Computed values

r2SCAN meta-GGA run on AlAcGe2 (space group P-3m1, trigonal) finished: magnetic moment per atom = 0.0 μB per atom
r2SCAN+rVV10 run on Ni3Rb2Se4 (space group Fmmm, orthorhombic) finished: cell volume per atom = 24 Å^3/atom
r2SCAN meta-GGA run on HfPdBaS3 (space group Cmcm, orthorhombic) finished: magnetic moment per atom = 0.0 μB per atom
r2SCAN+rVV10 run on Bi13O20 (space group R3, rhombohedral) finished: D_calc = 9.44 g cm⁻³, E_hull (compound itself excluded from the hull) = 21 meV atom⁻¹, cohesive energy per atom = 4.04 eV per atom
self-consistent phonons (a learned potential corrected by PBEsol, on DFT's structure as the potential relaxed it when warm) run on CuTaBa3As4 (space group P212121, orthorhombic), temperature: 300 finished: static ω_min in the superlattice (300 K, SCPH, PBEsol-corrected MLIP) = 23 cm^-1, static SCPH frequency of the lowest cell-doubling mode at 300 K with a PBEsol-corrected potential = 23 cm^-1, static frequency ω of the lowest-lying q = 0 optical phonon at T = 300 K by SCPH on a PBEsol-corrected potential = 40 cm^-1, anharmonicity measure σ at 300 K including zero-point motion (SCPH, PBEsol-corrected potential) = 0.25, average atomic volume at 300 K calculated within SCPH on a PBEsol-corrected potential = 28.28 Å^3/atom, phonon free energy F_ph (300 K, SCPH, PBEsol-corrected machine-learning force field) = -51.2 meV atom⁻¹
r2SCAN+rVV10 run on NbGaSr2O6 (space group I4/mmm, tetragonal) finished: magnetic moment per atom = 0.0 μB per atom
r2SCAN meta-GGA run on KGaGe (space group P63/mmc) finished: magnetic moment per atom = 0.0 μB per atom
r2SCAN, from the Fermi surface run on Zr5CuSb3 (space group P63/mcm) finished: mean intraband plasma frequency = 2.86 eV
r2SCAN+rVV10 run on HfThCa2As4 (space group P2/m, monoclinic) finished: cell volume per atom = 25 Å^3/atom
r2SCAN+rVV10 run on LiSc(SO4)2 (space group R3) finished: D_calc = 2.44 g cm⁻³, E_hull (compound itself excluded from the hull) = 57 meV atom⁻¹, cohesive energy per atom = 5.06 eV per atom
HSE06 hybrid DFT run on AlZn2SbTe2 (space group Imm2, orthorhombic) finished: computed E_g = 2.2 eV
r2SCAN+rVV10 run on Cs3BAs2 (space group C2/c) finished: E_f = -0.6 eV per atom
r2SCAN meta-GGA run on TcAgO4 (space group Pmn21, orthorhombic) finished: r2SCAN-calculated ε_inf = 4.37
phonons alone in r2SCAN, at 300 K run on Al5RhSc (space group P4/mmm, tetragonal) finished: electron mean free path λ at 300 K (r2SCAN) = 13.2 nm
a calculation of effective masses (r2SCAN on HSE06's structure, without spin-orbit coupling) run on MgHfN2 (space group R-3m) finished: hole effective mass in the lightest direction = 0.70 m_0, highest hole effective mass in any crystal direction = 1.11 m_0, energy separation to the next band at the valence band maximum = 0.00 eV, minimum CB to CB+1 separation ΔE_min around the CBM = 4.65 eV, minimum splitting between the top two valence bands near the VBM = 0.00 eV
r2SCAN, from the optical spectrum run on Na2Sb (space group P-62m, hexagonal) finished: free-carrier plasma frequency ω_p = 4.11 eV
r2SCAN meta-GGA run on Tc2V3 (space group P4/mmm, tetragonal) finished: cell volume per atom = 14 Å^3/atom
DFT (PBEsol) run on LiBaAl3 (space group I4mm) finished: magnetic moment per atom = 0.0 μB per atom
r2SCAN meta-GGA run on Tl3CdTb2 (space group Cmmm, orthorhombic) finished: D_calc = 11.08 g cm⁻³, electronic density of states at the Fermi level N(E_F) = 0.551 per eV per atom
r2SCAN meta-GGA run on YPt2Al2 (space group P4/nmm) finished: cell volume per atom = 18 Å^3/atom
HSE06 hybrid DFT run on AsP (space group Cmc21, orthorhombic) finished: computed minimum direct band gap = 0.53 eV; vs experimental value: AsP (alloy, Cmce): band gap 0.23 eV (FTIR absorption)
r2SCAN+rVV10 run on laurionite-type BaOHI finished: dn_avg/dP = 24.91 10⁻³ per GPa, maximum stress-optic constant C = 10.76 per TPa, highest AO figure of merit for longitudinal acoustic waves = 25.6 10⁻¹⁵ s³/kg, maximum Brillouin figure of merit n⁷p²/(ρv) = 302.4 10⁻⁹ m² s/kg
r2SCAN+rVV10 run on LiCsTeO3 (space group R3m, rhombohedral) finished: magnetic moment per atom = 0.0 μB per atom
r2SCAN+D4 run on VO3H (space group Cc, monoclinic) finished: ferroelectric double-well depth = 92.5 meV atom⁻¹, polarisation switching energy barrier E_b = 92.5 meV atom⁻¹
PBEsol, harmonic run on NbSiSb (space group P4/nmm, tetragonal), element: Sb finished: DFT-PBEsol per-axis ⟨u²⟩^(1/2) of Sb at T = 298 K = 0.061 Å
r2SCAN+rVV10 run on CuLiS (space group P63/mmc, hexagonal) finished: cell volume per atom = 14 Å^3/atom
r2SCAN+rVV10 run on HgY4Te3 (space group Pm-3m, cubic) finished: E_f = -1.3 eV per atom
DFT (PBE) run on Ba2Ir2I (space group R-3m) finished: computed E_g = 0.0 eV
r2SCAN meta-GGA run on Mg2CuAl3 (space group R-3m) finished: E_f = -0.1 eV per atom
r2SCAN meta-GGA run on pyrite-type OsTe2 finished: spectral width of the hyperbolic region = 0.00 eV, chroma in the L*a*b* color space = 1, CIE L* = 74, red–green coordinate a* = -1, b* = 0.00, solar absorptance α_s (flat surface) = 58 %
r2SCAN+rVV10 run on PbGaBaH (space group P3m1, trigonal) finished: magnetic moment per atom = 0.0 μB per atom
DD-RSH-CAM with spin-orbit coupling run on AlInS3 (space group Cc, monoclinic) finished: computed E_g = 3.8 eV